First-principles data

We ran r2SCAN on YRhGeO$_5$(120) (space group Pbam, #55) and found that its surface energy is 1.61 J/m².
We ran r2SCAN on RbNaO (space group P4/nmm, #129) and found that its magnetic moment is 0.00 μB per atom.
When the (100) surface of CdHAsTeO6 (space group P21) is calculated with r²SCAN+rVV10, the surface energy is 0.53 J/m².
We ran r2SCAN on Mg2AsBr (space group I-42d) and found that its formation energy is -0.97 eV per atom.
When Zr$_4$Mn$_3$Fe$_3$Pd$_2$ (space group P$\bar{6}$m2, #187) is calculated with r2SCAN, the density is 7.68 g/cm³, the energy above competing phases is 71 meV/atom, the cohesive energy is 4.82 eV/atom and the states at Fermi level is 0.71 per eV per atom.
We ran an optimally tuned hybrid (PBE-based) on BaHf(BO$_3$)$_2$ (space group R$\bar{3}$c, #167) and found that its tuned share of exact exchange at short range is 32.8 % and its spread of the Wannier function that it's tuned on is 1.06 Å².
We ran r2SCAN on Tl$_2$OsO$_5$ (space group Pnma, #62) and found that its density is 8.21 g/cm³, its energy above competing phases is 48 meV/atom and its cohesive energy is 4.28 eV/atom.
We ran r²SCAN+U on Co8(TeO4)(SO4)7 (space group Pm) and found that its formation energy is -1.48 eV per atom.
We ran r2SCAN on La2YSi2 (space group P4/mbm) and found that its volume is 27.1 Å³ per atom.
We ran r²SCAN (on a learned potential's structures, which DFT didn't relax again where its forces were small, with any size correction from that potential's own relaxations) on kyanite-type Al2GeO5 (space group P-1) (ion: O, by: vacancy, directions: 1) (remark: here with no correction for the supercell's size) and found that its migration barrier for O by vacancies along the easiest path is 2.02 eV.
We ran PBEsol on Ti5Te8 (space group R3) and found that its formation energy is -0.73 eV per atom.
When KBiTeS (space group P2$_1$/c, #14) is calculated with r²SCAN+rVV10, the formation energy is -0.79 eV per atom.
We ran r²SCAN+rVV10 on BaBe2As2 (space group I4/mcm) and found that its bulk modulus is 47 GPa.
We ran r2SCAN on a neutral O vacancy in Na3Sc2V3O12 (space group Ia-3d) and found that its change of the net moment by a vacancy is 0.00 μB.
We ran r²SCAN+rVV10 on Li$_3$GaC$_3$ (space group P$\bar{3}$m1, #164) and found that its largest atomic moment is 0.05 μB, its magnetisation is 0.05 T and its size of the spin polarisation at Fermi level is 27 %.
When NiCu$_{47}$Ge$_6$ (space group Pm, #6) is calculated with PBEsol, the shear modulus is 48 GPa and the Young's modulus is 131 GPa.
We ran r2SCAN on CeCoC$_2$ (space group Amm2, #38) and found that its density is 7.27 g/cm³, its energy above competing phases is 10 meV/atom, its cohesive energy is 6.30 eV/atom and its states at Fermi level is 0.33 per eV per atom.
When CdSiAs2 (space group Pna21) is calculated with a search for surface states (r²SCAN) (remark: may differ on a face or cut of like energy), the theoretical reach of empty surface states into the gap is 0.03 eV, the theoretical reach of filled surface states into the gap is 0.00 eV and the theoretical part of the gap that surface states fill is 0.03 eV.
When Li4Ho5Ni4Ge6 (space group P4/mbm) (face: (0 0 1)) is calculated with r2SCAN, the mean surface energy of the equilibrium shape is 1.14 J/m², the flatness of the equilibrium shape is 1.09, the elongation of the equilibrium shape is 1, the sphericity of the equilibrium shape is 0.96, the formation energy of a 5 nm particle is -0.445 eV per atom and the share of the equilibrium shape on {001} is 0.0 %.
We ran r2SCAN on the (0001) surface of Hf4TiTa2C6O2 (space group P-3m1) and found that its work function is 5.14 eV.
When Sr$_3$Cd$_2$P$_2$Se$_2$ (space group R$\bar{3}$m, #166) is calculated with DD-RSH-CAM with spin-orbit coupling, the theoretical excess of the least direct gap over the band gap by DD-RSH-CAM is 0.02 eV.
When MgHf$_2$N$_2$Se$_2$ (space group R$\bar{3}$m, #166) is calculated with r²SCAN+rVV10, the density is 8.34 g/cm³, the energy above competing phases is 29 meV/atom and the cohesive energy is 6.10 eV/atom.
We ran r2SCAN on SrMgB$_2$O$_5$(110) (space group C2/c, #15) and found that its surface energy is 0.65 J/m².
When Ca$_3$VAs$_3$(001) (space group Pnma, #62) is calculated with r2SCAN (remark: on (001), N next to Ca, H to As and Ca), the barrier to splitting adsorbed NH3 in r2SCAN is 0.76 eV and the transition-state energy for splitting NH3 in r2SCAN is -0.12 eV.
We ran r2SCAN on Ag$_5$Au$_2$In$_5$(SO$_4$)$_{12}$(10$\bar{1}$) (space group P2/m, #10) and found that its surface energy is 0.29 J/m².
We ran r²SCAN+rVV10 on Na$_4$LiF$_5$ (space group I4/m, #87) and found that its density is 2.88 g/cm³, its energy above competing phases is 30 meV/atom and its cohesive energy is 4.05 eV/atom.
When BaPtGe(210) (space group P2$_1$3, #198) is calculated with r2SCAN, the surface energy is 0.87 J/m².
We ran r2SCAN on Y-123 (yttrium barium cuprate) and found that its formation energy is -2.06 eV per atom. In the lab, Ba2YCu3O7 (Pmmm) shows a formation enthalpy of -2660 kJ/mol (solution calorimetry).
We ran r²SCAN+rVV10 on TaNClF (space group C2/m, #12) and found that its formation energy is -2.04 eV per atom.
When ScMgGeAs (space group Cmcm) is calculated with r2SCAN, the formation energy is -0.73 eV per atom.
We ran r2SCAN on a dilute Sn solute in Ta$_3$Si (space group P4$_2$/n, #86) and found that its heat of solution of Sn on Si's site is 0.70 eV, its heat of solution of Sn on Si's site at saturation is 1.06 eV, its change of volume by one atom of Sn on Si's site is 9.6 Å³ and its binding energy of Sn on Si's site with a vacancy is 0.16 eV.
When Ta$_5$Au$_4$C$_3$ (space group P$\bar{3}$m1, #164) is calculated with r2SCAN, the bulk modulus is 211 GPa.